Simulation summary

| compound | space group | system | theory | remark | result | experiment |
|---|---|---|---|---|---|---|
| trigonal B$_2$NP | #156 | - | DFT-PBEsol | - | elastic stiffness c44 167.4 GPa; ν$_H$ 0.166; Vickers hardness (empirical model) 28.88 GPa; longitudinal acoustic velocity (polycrystalline average) 12.25 km/s; polycrystalline shear wave velocity 7.754 km/s; Θ$_D$ (elastic) 1235 K | - |
| tetragonal palladium oxide | - | external pressure of 15 GPa | PET-OMAD-S (machine-learned potential) | - | elastic stiffness c44 22.22 GPa; ν$_H$ 0.440; longitudinal acoustic velocity (polycrystalline average) 5.512 km/s; polycrystalline shear wave velocity 1.799 km/s; Θ$_D$ (elastic) 271.4 K | - |
| rhombohedral W$_4$Ti | #166 | - | PET-OMAD-S (machine-learned potential) | - | elastic stiffness c44 92.75 GPa; ν$_H$ 0.335; longitudinal acoustic velocity (polycrystalline average) 4.735 km/s; polycrystalline shear wave velocity 2.360 km/s; Θ$_D$ (elastic) 315.5 K | - |
| rock-salt SnSb | Fm-3m | - | DFT-PBE | - | elastic stiffness c44 15.09 GPa; ν$_H$ 0.288; longitudinal acoustic velocity (polycrystalline average) 3.575 km/s; polycrystalline shear wave velocity 1.949 km/s; Θ$_D$ (elastic) 209.2 K | SnSb (rhombohedral, incommensurately modulated superlattice, R-3m): Debye temperature = 208 K (calorimetric, specific heat) |
| hexagonal HfTaNb$_2$N$_4$ | #187 | - | PET-MAD-S 1.6 (machine-learned potential) | - | elastic stiffness c44 175.7 GPa; ν$_H$ 0.203; longitudinal acoustic velocity (polycrystalline average) 6.551 km/s; polycrystalline shear wave velocity 4.001 km/s; Θ$_D$ (elastic) 594.4 K | - |
| YScAlN3 | P3m1 | - | SevenNet-l3i5 (machine-learned potential) | - | elastic stiffness c44 102.1 GPa; ν$_H$ 0.281; longitudinal acoustic velocity (polycrystalline average) 7.907 km/s; polycrystalline shear wave velocity 4.365 km/s; Θ$_D$ (elastic) 640.3 K | - |
| AgCuAl2 | P3m1 | - | EAM (force field) | doubtful: it relaxed to a cell whose proportions differ from the given one's by over 8% | elastic stiffness c44 25.52 GPa; ν$_H$ 0.361; longitudinal acoustic velocity (polycrystalline average) 4.890 km/s; polycrystalline shear wave velocity 2.278 km/s; Θ$_D$ (elastic) 304.7 K | - |
| purple gold (AuAl$_2$) | - | - | DFT-PBEsol | - | elastic stiffness c44 52.68 GPa; ν$_H$ 0.339; longitudinal acoustic velocity (polycrystalline average) 4.697 km/s; polycrystalline shear wave velocity 2.317 km/s; Θ$_D$ (elastic) 295.4 K | Debye temperature = 192 K (from 197Au recoil-free fraction, Mössbauer recoil-free fraction) |
| hexagonal W$_2$MoC$_3$ | #187 | - | SevenNet-0 (machine-learned potential) | - | elastic stiffness c44 139.8 GPa; ν$_H$ 0.339; longitudinal acoustic velocity (polycrystalline average) 6.561 km/s; polycrystalline shear wave velocity 3.237 km/s; Θ$_D$ (elastic) 493.5 K | - |
| cubic ordered Mg$_{0.5}$Zn$_{0.5}$Ag | #225 | - | DFT-PBEsol | - | elastic stiffness c44 61.09 GPa; ν$_H$ 0.362 | - |
| ScAg2 | I4/mmm | - | PET-OMAD-S (machine-learned potential) | - | elastic stiffness c44 55.66 GPa; ν$_H$ 0.326 | - |
| cubic nickel hydride | #225 | - | DFT-PBE | - | elastic stiffness c44 77.34 GPa; ν$_H$ 0.348; longitudinal acoustic velocity (polycrystalline average) 6.132 km/s; polycrystalline shear wave velocity 2.957 km/s; Θ$_D$ (elastic) 531.9 K | Debye temperature = 366 K |
| NaCl-type rubidium iodide | - | external pressure of 2 GPa | DFT-PBEsol | - | elastic stiffness c44 1.48 GPa; ν$_H$ 0.360 | RbI (Fm-3m): C44 = 2.78 GPa (on a single crystal); RbI (rock salt, Fm-3m) at ambient pressure: Poisson's ratio = 0.303 (298 K, Hill average of measured single-crystal constants, ultrasonic pulse) |
| tetragonal NbAgCuAl | #99 | - | SevenNet-0 (machine-learned potential) | doubtful: it relaxed to a cell whose proportions differ from the given one's by over 8% | elastic stiffness c44 83.62 GPa; ν$_H$ 0.388; longitudinal acoustic velocity (polycrystalline average) 4.935 km/s; polycrystalline shear wave velocity 2.112 km/s; Θ$_D$ (elastic) 288.9 K | - |
| hexagonal aluminum diboride | #191 | - | PET-OMAD-S (machine-learned potential) | - | elastic stiffness c44 26.81 GPa; ω$_{max}$(Γ) of the simulation cell 952.2 cm⁻¹; ν$_H$ 0.262 | - |
| hexagonal SrCdSi | #187 | - | PET-MAD-S 1.6 (machine-learned potential) | - | elastic stiffness c44 24.00 GPa; ν$_H$ 0.221; longitudinal acoustic velocity (polycrystalline average) 4.292 km/s; polycrystalline shear wave velocity 2.570 km/s; Θ$_D$ (elastic) 282.8 K | - |
| tetragonal VNb$_2$CN$_2$ | #139 | - | PET-MAD-S 1.6 (machine-learned potential) | - | elastic stiffness c44 74.41 GPa; ν$_H$ 0.314; longitudinal acoustic velocity (polycrystalline average) 7.373 km/s; polycrystalline shear wave velocity 3.842 km/s; Θ$_D$ (elastic) 585.2 K | - |
| chalcopyrite lithium gallium selenide | - | - | PET-OMAD-S (machine-learned potential) | - | elastic stiffness c44 25.16 GPa; ν$_H$ 0.308; longitudinal acoustic velocity (polycrystalline average) 3.743 km/s; polycrystalline shear wave velocity 1.971 km/s; Θ$_D$ (elastic) 230.7 K | - |
| ZrWN | P3m1 | - | MACE-MPA-0 (machine-learned potential) | - | elastic stiffness c44 21.72 GPa; ν$_H$ 0.398; longitudinal acoustic velocity (polycrystalline average) 4.693 km/s; polycrystalline shear wave velocity 1.934 km/s; Θ$_D$ (elastic) 271.4 K | - |
| tetragonal Ge$_5$Si | #119 | - | PET-OMAD-S (machine-learned potential) | - | elastic stiffness c44 52.33 GPa; ν$_H$ 0.246; Vickers hardness (empirical model) 6.334 GPa; longitudinal acoustic velocity (polycrystalline average) 5.055 km/s; polycrystalline shear wave velocity 2.935 km/s; Θ$_D$ (elastic) 344.8 K | - |
| tetragonal CuIr | #123 | - | MACE-MPA-0 (machine-learned potential) | - | elastic stiffness c44 110.7 GPa; ν$_H$ 0.363; longitudinal acoustic velocity (polycrystalline average) 4.369 km/s; polycrystalline shear wave velocity 2.027 km/s; Θ$_D$ (elastic) 286.9 K | - |
| rhombohedral ordered Mg$_{0.5}$Zn$_{0.5}$Te | #160 | - | PET-OMAD-S (machine-learned potential) | - | elastic stiffness c44 13.21 GPa; ν$_H$ 0.328; longitudinal acoustic velocity (polycrystalline average) 3.626 km/s; polycrystalline shear wave velocity 1.835 km/s; Θ$_D$ (elastic) 195.8 K | - |
| rhombohedral ZrVC | #160 | - | SevenNet-l3i5 (machine-learned potential) | - | elastic stiffness c44 25.51 GPa; ν$_H$ 0.359; longitudinal acoustic velocity (polycrystalline average) 5.920 km/s; polycrystalline shear wave velocity 2.779 km/s; Θ$_D$ (elastic) 386.7 K | - |
| nickeline (NiAs) | P63/mmc | at 8 GPa | PET-OMAD-S (machine-learned potential) | - | elastic stiffness c44 69.25 GPa; ν$_H$ 0.375; longitudinal acoustic velocity (polycrystalline average) 5.421 km/s; polycrystalline shear wave velocity 2.427 km/s; Θ$_D$ (elastic) 344.2 K | - |